DFT results

TPSS gives MnPS3 (No. 12) a calculated width of the largest electronic gap close to EF of 1.451 eV and a calculated energy gap between occupied and unoccupied states of 1.451 eV. In the lab, MnPS3 (C2/m) shows a band gap of 3.0 eV.
DFT-PBEsol gives Ga at the Zn position (10-fold site) in Lu2Zn17 (No. 166) (1 in 34) a density of states within about 0.4 eV of the Fermi energy of 0.216 states/eV per atom.
DFT-HSE06 predicts that In2AlGaPAs3 (No. 25) has a calculated energy band gap of 1.37 eV.
DFT-r2SCAN predicts that SnSi6Ge7 (No. 8) has a calculated energy gap between occupied and unoccupied states of 0.048 eV.
DFT-PBE predicts that the (0001) surface of Fe3Co2 (No. 166) (8.2 Å film) has a density of states within about 0.2 eV of the Fermi energy of 0.868 states/eV per atom, a near-EF spin polarization of -60.36 % and a largest single-site spin moment (m_max) of 2.652 Bohr magnetons.
DFT (LDA) predicts that the (0 1 0) surface of Ta2NbCN2 (No. 38) (18.2 Å film) has a surface energy γ of 3.82 J/m^2.
PBE+D3(BJ) gives As at the S position (site 2 of 5) in Sn3S5Se (No. 156) (1 in 20) a total spin moment ms of the cell of 1 Bohr magnetons and a largest single-site spin moment (m_max) of 0.226 Bohr magnetons.
EAM (force field) gives Fe8Co4NiPd3 (No. 25) an incompressibility of 150 GPa.